HfZr3Ti2N6 (space group P-3m1) was studied in DFT-PBEsol, where its resistivity ρ at 300 K equals 17.1 μΩ cm.
Cs3AuSeS (space group R3c) was studied in DFT (LDA), where its average electron effective mass equals 0.42 m₀.
Within DFT-PBEsol, Mg3CdZn2S6 (space group P3m1) is found to have a Debye temperature derived from elastic moduli of 306.6 K.
Within DFT-PBEsol, Sr2RuAgSi2 (space group P-4m2) is found to have a ΔH_f of -0.34 eV/atom.
Within SevenNet-l3i5 (machine-learned potential), NiPtF6 (space group R-3) is found to have a volume per atom of 12.9 Å³/atom. As measured, NiPtF6 (R-3) has a volume of 12.00 Å³/atom (diffraction).
β-ZrSi (space group Cmcm) was studied in DFT-PBEsol, where its density of states N(E) averaged over approximately E_F ± 0.2 eV equals 0.279 states/eV per atom, its ⟨v_F⟩ equals 4.997 10⁵ m/s, its Voigt–Reuss–Hill shear modulus equals 97.40 GPa, its Hill Young's modulus E_H equals 240.8 GPa, its Hill-averaged Poisson ratio equals 0.236 and its polycrystalline longitudinal elastic wave velocity v_l equals 7.011 km/s.
L21 TiCo2Si was studied in DFT (LDA), where its density of states N(E) averaged over approximately E_F ± 0.2 eV equals 0.593 states/eV per atom, its ⟨v_F⟩ equals 2.223 10⁵ m/s, its spin polarisation near the Fermi level equals 2.30 % and its highest spin moment of any atom equals 0.870 μB.
Pt10InGa (space group C2/m) was studied in DFT-HSE06, where its calculated E_gap equals 0.00 eV.
TiMoCAs (space group P63mc) was studied in PET-MAD-S 1.6 (machine-learned potential) (remark: without LO-TO splitting), where its top zone-centre optical mode equals 567 1/cm.
ZnGa2STe2Se (space group P1) (+1.6% biaxial strain in the (100) plane) was studied in DFT-r2SCAN, where its longest S–X distance (X = first-shell neighbor) equals 2.395 Å and its (100) out-of-plane strain equals -1.196 %.
Within r2SCAN50, Mg3Te2Se (space group Immm) is found to have a calculated direct band gap of 3.333 eV.
Within WC, NaGaAs (space group C2/m) is found to have a volume per atom of 23.4 Å³/atom.